1. rock-salt SrSe in Fm-3m: PET-OMat-S (machine-learned potential) V/N 31.3 A^3/atom [measured: volume 30.23 Å³/atom (diffraction)]
2. Sc2GeS in R-3m: SCAN enthalpy of formation -1.52 eV per atom
3. BeAg2GeTe4 in I-42m: LDA (remark: doubtful: it includes the strain energy of another functional's geometry) enthalpy of formation -0.03 eV per atom
4. CsZn4P2As in P4/mmm: MACE-MPA-0+D3(BJ) (machine-learned potential) (remark: without LO-TO splitting) top zone-centre optical mode 293 cm^-1
5. HfSi$_{3}$C$_{4}$ in P$\bar{4}$m2: SevenNet-0 (machine-learned potential) (remark: without LO-TO splitting) top zone-centre optical mode 824 cm^-1
6. RaBaSe2 in R-3m: r2SCAN+SOC enthalpy of formation -2.32 eV per atom
7. HfZr4Au in P4/mmm: r2SCAN lattice parameter a 3.226 angstrom, lattice parameter c 12.71 angstrom, density 9.293 g/cc, mean nearest-neighbour distance 3.079 angstrom, average nearest-neighbor distance around Au (CN = 12) 3.063 angstrom
8. YRuAl$_{2}$ in Cmcm: r2SCAN (remark: without LO-TO splitting) top zone-centre optical mode 329 cm^-1
9. CaScRh$_{2}$ in P4/mmm: r2SCAN+SOC (remark: doubtful) D(E) averaged from about 0.2 eV below to about 0.2 eV above E$_{F}$ 0.391 states/eV per atom, mean Fermi speed 6.539 10⁵ m/s
10. Hf2TaCN in R3m, on the lattice of Hf2ZrCN: r2SCAN D(E) averaged from about 0.2 eV below to about 0.2 eV above E$_{F}$ 0.223 states/eV per atom, orientationally averaged unscreened plasma frequency 3.298 eV, basal-plane Drude plasma energy ħω_p 3.008 eV, c-axis Drude plasma frequency 3.813 eV, product of resistivity and electron mean free path, averaged over directions 24.51 10⁻¹⁶ Ω m², ρλ figure of merit for basal-plane transport 28.75 10⁻¹⁶ Ω m²
11. NbRuGe in P$\bar{6}$m2: r2SCAN electrical resistivity at 300 K 29.4 uOhm cm
12. PdTeSe in P2$_{1}$/c, ε_[010] = -0.8%, uniaxial: r2SCAN theoretical VBM–CBM gap 0.00 eV
13. CsRbCa$_{2}$Bi$_{2}$ in P4mm: TPSS effective mass of electrons 0.17 m_0
14. VGaF$_{6}$ in R$\bar{3}$, (0001) in-plane biaxial strain of +0.75%: HSE12s lowest Γ-point phonon frequency excluding acoustic modes (imaginary reported as negative) 86.10 cm^-1
15. NaBaScWO$_{6}$ in F$\bar{4}$3m: LDA enthalpy of formation -3.06 eV per atom
16. K6B2As3P in P1: r2SCAN average high-frequency dielectric constant 4.228, directionally averaged long-wavelength refractive index 2.056
17. MgHgTeSe in Pmm2: HSE06 highest Γ-point phonon frequency of the simulation cell 266.3 cm^-1, energy of mixing ΔE$_{mix}$ (reference states: MgHgTe$_{2}$ and MgHgSe$_{2}$, both in space group P$\bar{4}$m2) 14.52 meV per atom
18. CsRb$_{2}$InBr$_{3}$Cl in Pm: PET-OMat-S (machine-learned potential) highest Γ-point phonon frequency of the simulation cell 125.7 cm^-1, energy of mixing ΔE$_{mix}$ (reference states: CsRb$_{2}$InBr$_{4}$ and CsRb$_{2}$InCl$_{4}$, both in space group P2/m) 4.175 meV per atom
19. CaSnSe$_{2}$ in R$\bar{3}$m: PBEsol hole effective mass (harmonic mean over directions) 0.245 m_0, Voigt–Reuss–Hill shear modulus 29.93 GPa, Young's modulus (Voigt–Reuss–Hill average) 75.60 GPa, c$_{11}$ 87.94 GPa, c$_{12}$ 27.33 GPa
20. CuInSb in P4/nmm: MACE-MPA-0 (machine-learned potential) (remark: without LO-TO splitting) top zone-centre optical mode 111 cm^-1
21. Sn$_{4}$MgSe$_{2}$Te$_{3}$ in R3m, using the Pb$_{4}$MgSe$_{2}$Te$_{3}$ cell parameters: PBEsol mean nearest-neighbour distance 3.006 angstrom, mean Sn-site bond distance (CN = 6) 3.137 angstrom
22. ordered In$_{0.5}$Al$_{0.5}$S in C2: LDA V/N 23.2 A^3/atom
23. Ni$_{3}$PtN in Pm$\bar{3}$m: HISS theoretical VBM–CBM gap 0.00 eV
24. HfPt2 in Cmcm, on the lattice of TaPt2: HSE06 D(E) averaged from about 0.2 eV below to about 0.2 eV above E$_{F}$ 0.472 states/eV per atom